monoclinic PtAu3 [#12] by r²SCAN (remark: without LO-TO splitting) => highest optical phonon frequency at Γ 161 cm^-1
hexagonal Ti4ZnC2Sb [#187] by PET-OMat-S (machine-learned potential) => atomic volume 15 Å³ per atom
tetragonal LaVO4 [#88], started as C2/c by vdW-DF2 => atomic volume 14 Å³ per atom; vs lab value: LaVO4 (P21/c): volume 13.91 Å³/atom (diffraction)
rhombohedral Li7TaO6 [#146] by PBEsol => atomic volume 9 Å³ per atom